Formula, Symmetry, System, Theory, Remark, Formation energy [eV/atom], measured
triclinic Ni6Au2Sn4BiSb, "P1, triclinic", -, r2SCAN+rVV10, doubtful: it includes the strain energy of another functional's geometry, -0.11, -
D1a WNi4, -, -, r2SCAN+rVV10, -, -0.07, -
Nb8B3C, C2/m, -, r²SCAN, -, -0.39, -
monoclinic Pt7Ag5, "P2/m, monoclinic", -, GGA-PBEsol, -, 0.03, -
triclinic Cd4AtCl7, "P1, triclinic", -, HSE, doubtful: it relaxed to a cell whose proportions differ from the given one's by over 8%, -1.17, -
monoclinic CsRbNa4AsP, "C2, monoclinic", -, GGA-PBEsol, -, -0.32, -
FeB-type TiSi, "Pnma, orthorhombic", -, HSE, doubtful: it includes the strain energy of another functional's geometry, -0.83, formation enthalpy = -145 kJ/mol (direct reaction calorimetry)
monoclinic HgP2, "Cm, monoclinic", -, r²SCAN, -, 0.03, -
Sb2STe2, Pm, -, DFT-LDA, doubtful: it includes the strain energy of another functional's geometry, -0.15, -
orthorhombic LaTaN2O, "Pmc21, orthorhombic", -, GGA-PBEsol, -, -2.08, -
tetragonal Cs2PbCl2Br2, "I4/mmm, tetragonal", -, r2SCAN+SOC, doubtful: it includes the strain energy of another functional's geometry, -1.81, -
orthorhombic Hf2ZrTaSi2, "Fmm2, orthorhombic", -, r2SCAN+SOC, doubtful: it includes the strain energy of another functional's geometry, -0.75, -
cubic Li8Be4Sn3Ge, "P-43m, cubic", -, rSCAN, doubtful: it includes the strain energy of another functional's geometry, -0.19, -
triclinic Ag2AlGaCl2Br6, "P1, triclinic", -, PBEsol+D3(BJ), doubtful: it includes the strain energy of another functional's geometry, -0.94, -
CdSnO3, Pnma, -, r2SCAN+rVV10, -, -1.71, -
monoclinic ZrBr2I2, "C2/c, monoclinic", -, r2SCAN+D3(BJ), -, -1.59, -
SrAuSn2, Cmcm, -, BLYP, doubtful: it includes the strain energy of another functional's geometry, -0.47, -
tetragonal CsNa2TaS4, "I-42m, tetragonal", -, MACE-MPA-0 (machine-learned potential), -, -1.21, -
orthorhombic BaAuGe2, "Cmcm, orthorhombic", -, TM, doubtful: it includes the strain energy of another functional's geometry, -0.54, -
monoclinic Sr4Ir2Cd3In, "Cm, monoclinic", -, MACE-MPA-0 (machine-learned potential), -, -0.31, -
Pt2GeSi2, P21/m, -, rev-vdW-DF2, doubtful: it includes the strain energy of another functional's geometry, -0.39, -
orthorhombic CrAlSe3, "Cmc21, orthorhombic", "2D slab, 1 layer", SevenNet-l3i5 (machine-learned potential), doubtful: it includes the strain energy of another functional's geometry, -0.71, -
Zn4Ga5Al2, C2/m, -, DFT-LDA, doubtful: it includes the strain energy of another functional's geometry, 0.09, -
cubic ZrAuIn, "F-43m, cubic", -, GGA-PBEsol, -, -0.53, -
tetragonal ScAlGeSe, "I-4m2, tetragonal", -, SevenNet-0 (machine-learned potential), -, -0.75, -
NdRu2Ge2, I4/mmm, -, GGA-PBEsol, -, -0.66, -
tetragonal Rb2AgBiCl6, "I4/m, tetragonal", -, DFT-LDA, doubtful: it includes the strain energy of another functional's geometry, -1.52, -
monoclinic V2MnBr6, "C2/m, monoclinic", -, r2SCAN+rVV10, not the ground state, -1.47, -
tetragonal IrNi3, "P4/mmm, tetragonal", -, DFT-LDA, doubtful: it includes the strain energy of another functional's geometry, 0.08, -
monoclinic Ta2Pd4Hg3, "C2/m, monoclinic", -, mBEEF, doubtful: it includes the strain energy of another functional's geometry, -0.06, -
tetragonal SrLa4Pt4, "I4/m, tetragonal", -, r2SCAN+D3(BJ), -, -1.05, -
Hf2WAl3, R-3m, -, DFT-LDA, doubtful: it includes the strain energy of another functional's geometry, -0.33, -